Computed values

compound; case; method; remark; result; measured
wurtzite AlN with Cr on 4.17% of the cation sites; stress-free, one quasi-random Al46Cr2N48 cell; DFT-LDA; not checked against measurements; "a-axis lattice constant 3.096 angstrom; c-axis lattice constant 4.939 angstrom"; -
CrB-type ZrNi; axes a < c < b; RPBE; the lattice has imaginary phonons at 295 K in one or more functionals; "cell parameter a 3.324 angstrom; lattice parameter b 10.067 angstrom; c lattice constant 4.110 angstrom"; a = 3.268, b = 9.937, c = 4.101 Å (diffraction, on the paper's own axes)
w-AlN:In with In at 33.3% of cation sites; film orientation (0001), +3% biaxial strain, Al32In16N48 simulation cell, one quasi-random structure; DFT (PBEsol); not checked against measurements; "a-axis lattice constant 3.344 angstrom; c-axis lattice constant 5.130 angstrom"; -
wurtzite AlN with Sc on 8.33% of the cation sites; (0001) film at -2% biaxial strain, one quasi-random Al44Sc4N48 cell; DFT-LDA; not checked against measurements; "a-axis lattice constant 3.063 angstrom; c-axis lattice constant 5.025 angstrom"; -
polar o-Hf0.5Zr0.5O2 with 6.25% of the cations replaced by Ga and 1.56% of the O sites left vacant as compensation; unstressed, disorder represented by a single Hf15Zr15Ga2O63 quasirandom cell; DFT (PBEsol); not checked against measurements; "a-axis lattice constant 5.235 angstrom; lattice constant b 5.023 angstrom; c-axis lattice constant 5.054 angstrom"; -
Pca2_1 HfO2:(Al,Si) with 12.5% Al and 6.25% Si on the cation sublattice and 3.12% charge-compensating V_O on the O sublattice; unstressed, disorder represented by a single Hf26Al4Si2O62 quasirandom cell; DFT (PBEsol); not checked against measurements; "a-axis lattice constant 5.230 angstrom; lattice constant b 4.979 angstrom; c-axis lattice constant 5.007 angstrom"; -
rutile TiO2 with 1 Mg_Ti and 1 V_O per 8-f.u. cell; (101) film strained to lattice-match SnO2, minimum-energy configuration among those sampled, P1 space group, ideal rutile coordinate system; r²SCAN+rVV10; "not checked against measurements; for one orientation of the dopants"; "a-axis lattice constant 4.721 angstrom; lattice parameter b 4.748 angstrom; c lattice parameter 2.964 angstrom; V/f.u. 33.14 Å3; largest departure of a unit-cell angle from 90° 3.4 °"; -
polar o-HfO2 co-doped on the cation sublattice with In (3.12%) and Nb (3.12%); unstressed, disorder represented by a single Hf30InNbO64 quasirandom cell; DFT-LDA; not checked against measurements; "a-axis lattice constant 5.183 angstrom; lattice constant b 4.976 angstrom; c-axis lattice constant 4.999 angstrom"; -